KBiSSe(11-20) surface (R3m), thickness t = 10.4 Å by HSE12s => calculated direct gap E_g,dir 1.955 eV
BaMgS2 (Pmmn) by DFT-HSE06 => calculated direct gap E_g,dir 3.234 eV
orthorhombic antiperovskite Sr3SiO(001) surface, thickness t = 10.6 Å by r²SCAN+D4 => calculated direct gap E_g,dir 0.269 eV [experiment: Sr3SiO (Pnma): optical gap = 0.84 eV (from a Tauc plot for a direct gap, at room temperature, by diffuse reflectance, on a pressed powder)]
CaZrP2, film with its surfaces parallel to the (11-20) planes, roughly 9 angstroms thick, using the ordered phase's crystallographic axes, outermost calcium atoms replaced by cadmium by HSE12s+SOC => calculated direct gap E_g,dir 0.327 eV
wolframite-type magnesium molybdate(010) surface, thickness t = 5.7 Å by WC => calculated direct gap E_g,dir 3.229 eV [experiment: MgMoO4 (C2/m): optical gap = 4.97 eV (the energy at which the edge's Urbach tails converge, from 100 to 500 K, by optical absorption, on a single crystal)]
Lu2MoO6(101) surface (I-42m), thickness t = 11.6 Å by HISS => calculated direct gap E_g,dir 5.412 eV
chalcopyrite MgSnSb2(110) surface, thickness t = 4.6 Å by DFT (LDA) => calculated direct gap E_g,dir 0.872 eV
BaInTaO5, (110) film, about 11 Å thick (on the ordered crystal's own axes) by HISS => calculated direct gap E_g,dir 5.052 eV